Crystal	Symmetry	Functional	Remark	Result	experimental value
Ru4GeSi3	P2_1, No. 4	SevenNet-l3i5 (machine-learned potential)	-	VRH shear modulus G 56.19 GPa; isotropic Young's modulus in the Voigt–Reuss–Hill (VRH) scheme 149.3 GPa	-
6H-CdI2	P3m1	r2SCAN+rVV10	-	VRH shear modulus G 9.38 GPa; isotropic Young's modulus in the Voigt–Reuss–Hill (VRH) scheme 24.10 GPa; total energy with respect to the R-3m structure 0.07 meV atom⁻¹	CdI2 (CdI2 type, P-3m1): shear modulus 8.51 GPa (298 K, Hill average of single-crystal elastic constants, Brillouin scattering)
titanium nitride	P6_3/mmc, No. 194	MACE-MPA-0 (machine-learned potential)	-	VRH shear modulus G 181.3 GPa; isotropic Young's modulus in the Voigt–Reuss–Hill (VRH) scheme 442.7 GPa; second-order elastic constant C11 565.7 GPa; second-order elastic constant C12 145.2 GPa; second-order elastic constant C13 98.31 GPa; second-order elastic constant C33 565.3 GPa	TiN (Fm-3m): shear modulus 176.2 GPa, Young's modulus 440 GPa
CsLiTaNbO6	R3m, No. 160	MACE-MPA-0 (machine-learned potential)	-	VRH shear modulus G 25.13 GPa; isotropic Young's modulus in the Voigt–Reuss–Hill (VRH) scheme 68.83 GPa; Voigt-Reuss-Hill Poisson ratio ν_VRH 0.370; isotropic aggregate VP 4.508 km s⁻¹; transverse elastic wave velocity in the polycrystal 2.050 km s⁻¹; Debye temperature ΘD from the average sound velocity 284.4 K	-
α-SnO	P4/nmm	rev-vdW-DF2	-	VRH shear modulus G 24.39 GPa; isotropic Young's modulus in the Voigt–Reuss–Hill (VRH) scheme 60.67 GPa; second-order elastic constant C11 93.76 GPa; second-order elastic constant C12 83.93 GPa; second-order elastic constant C13 14.38 GPa	-
La2YLuO6	P21/c	MACE-MPA-0 (machine-learned potential)	-	VRH shear modulus G 63.74 GPa; isotropic Young's modulus in the Voigt–Reuss–Hill (VRH) scheme 165.8 GPa	-
antimony trisulfide	R-3m, No. 166	PET-OMAD-S+D3(BJ) (machine-learned potential)	-	VRH shear modulus G 22.62 GPa; isotropic Young's modulus in the Voigt–Reuss–Hill (VRH) scheme 58.56 GPa; second-order elastic constant C11 85.48 GPa; second-order elastic constant C12 30.72 GPa; second-order elastic constant C13 34.75 GPa; second-order elastic constant C33 60.42 GPa	-
CuInI4	P2/m, No. 10	PBE+D3(BJ)	doubtful	VRH shear modulus G 7.91 GPa; isotropic Young's modulus in the Voigt–Reuss–Hill (VRH) scheme 21.03 GPa; Voigt-Reuss-Hill Poisson ratio ν_VRH 0.330	-
iron palladium	Pm-3m, No. 221	EAM (force field)	not the ground state	VRH shear modulus G 42.67 GPa; isotropic Young's modulus in the Voigt–Reuss–Hill (VRH) scheme 118.1 GPa; second-order elastic constant C11 186.7 GPa; second-order elastic constant C12 162.0 GPa; second-order elastic constant C44 91.28 GPa; Voigt-Reuss-Hill Poisson ratio ν_VRH 0.384	-
Zn2SSe	P4/mmm, No. 123	PET-OMAD-S (machine-learned potential)	-	VRH shear modulus G 42.79 GPa; isotropic Young's modulus in the Voigt–Reuss–Hill (VRH) scheme 110.1 GPa; second-order elastic constant C11 141.9 GPa; second-order elastic constant C12 58.92 GPa; second-order elastic constant C13 55.85 GPa; second-order elastic constant C33 147.4 GPa	-
boron phosphide	P6_3/mmc, No. 194	r2SCAN+rVV10	-	VRH shear modulus G 50.09 GPa; isotropic Young's modulus in the Voigt–Reuss–Hill (VRH) scheme 122.2 GPa; second-order elastic constant C11 420.6 GPa; second-order elastic constant C12 110.3 GPa; second-order elastic constant C13 -1.11 GPa; second-order elastic constant C33 27.26 GPa	BP (F-43m): shear modulus 136 GPa, Young's modulus 362 GPa (polycrystal, nanoindentation)
Nb5Al2C3	R-3m, No. 166	SevenNet-l3i5 (machine-learned potential)	-	VRH shear modulus G 78.90 GPa; isotropic Young's modulus in the Voigt–Reuss–Hill (VRH) scheme 207.2 GPa; second-order elastic constant C11 290.1 GPa; second-order elastic constant C12 128.6 GPa; second-order elastic constant C13 135.9 GPa; second-order elastic constant C33 277.5 GPa	-
Al3BSb2As2	Pmm2, No. 25	DFT (PBEsol)	doubtful	VRH shear modulus G 35.82 GPa; isotropic Young's modulus in the Voigt–Reuss–Hill (VRH) scheme 91.74 GPa; Voigt-Reuss-Hill Poisson ratio ν_VRH 0.281; Vickers hardness HV from an empirical formula 5.409 GPa; isotropic aggregate VP 5.212 km s⁻¹; transverse elastic wave velocity in the polycrystal 2.879 km s⁻¹	-
WTiCSi	R3m	PET-MAD-S 1.6 (machine-learned potential)	-	VRH shear modulus G 96.22 GPa; isotropic Young's modulus in the Voigt–Reuss–Hill (VRH) scheme 249.1 GPa; second-order elastic constant C11 297.2 GPa; second-order elastic constant C12 123.2 GPa; second-order elastic constant C13 156.8 GPa; second-order elastic constant C33 367.9 GPa	-
ZrPt3Si3Ge	Pm, No. 6	PET-OMAD-S (machine-learned potential)	-	VRH shear modulus G 47.00 GPa; isotropic Young's modulus in the Voigt–Reuss–Hill (VRH) scheme 127.6 GPa; Voigt-Reuss-Hill Poisson ratio ν_VRH 0.358; isotropic aggregate VP 4.394 km s⁻¹; transverse elastic wave velocity in the polycrystal 2.067 km s⁻¹; Debye temperature ΘD from the average sound velocity 276.5 K	-
LiAsSe2	C2/m, No. 12	PET-OMAD-S (machine-learned potential)	-	VRH shear modulus G 16.60 GPa; isotropic Young's modulus in the Voigt–Reuss–Hill (VRH) scheme 41.62 GPa; total energy with respect to the Cc structure 4.58 meV atom⁻¹; Voigt-Reuss-Hill Poisson ratio ν_VRH 0.254; isotropic aggregate VP 3.235 km s⁻¹; transverse elastic wave velocity in the polycrystal 1.858 km s⁻¹	-